Calculated properties

* LiHV₂O₆ [R3, No. 146]: PET-OMAD-S (machine-learned potential) (remark: without LO-TO splitting) highest Γ-point phonon frequency 1213 cm^-1
* Ti2HgC2 [P4mm]: MACE-MPA-0 (machine-learned potential) (remark: without LO-TO splitting) highest Γ-point phonon frequency 565 cm^-1
* ordered Ta₀.₄Nb₀.₆N [P6̄m2, No. 187], -2.25% biaxial strain in the (0001) plane: r2SCAN (remark: without LO-TO splitting) highest Γ-point phonon frequency 660 cm^-1
* Cu2ClI [R-3m]: GFN1-xTB (tight binding) (remark: without LO-TO splitting) highest Γ-point phonon frequency 192 cm^-1
* platinum disulfide [P3̄m1, No. 164], -0.8% uniaxial strain along [1-100]: PBE+D3(BJ) (remark: without LO-TO splitting) highest Γ-point phonon frequency 333 cm^-1; vs measured: PtS2 (P-3m1): highest zone-centre phonon 343 cm⁻¹ (film, Raman)
* Mg₅ZnTe₆ [P31m, No. 157]: PET-OMAD-S (machine-learned potential) (remark: without LO-TO splitting) highest Γ-point phonon frequency 256 cm^-1
* α-lithium aluminate: r2SCAN (remark: without LO-TO splitting) highest Γ-point phonon frequency 733 cm^-1
* RbYS₂ [R3̄m, No. 166], +2% biaxial strain in the (11-20) plane: PET-OMAD-S (machine-learned potential) (remark: without LO-TO splitting) highest Γ-point phonon frequency 260 cm^-1
* hcp magnesium [P6₃/mmc, No. 194], +1.5% biaxial strain in the (10-10) plane: PBE (remark: without LO-TO splitting) highest Γ-point phonon frequency 232 cm^-1; vs measured: unstrained Mg (hcp, P63/mmc): highest zone-centre phonon 7.23 THz, or 241 cm⁻¹ (290 K, Γ3+ mode, from force-constant fit to measured phonon data)
* BaAlSn [P6̄m2, No. 187]: r2SCAN (remark: without LO-TO splitting) highest Γ-point phonon frequency 311 cm^-1
* Zn₃Hg₃Se₂Te₄ [P3m1, No. 156]: PBEsol (remark: without LO-TO splitting) highest Γ-point phonon frequency 213 cm^-1
* SnZrS₂Te₂ [P6̄m2, No. 187]: rVV10 (remark: without LO-TO splitting) highest Γ-point phonon frequency 295 cm^-1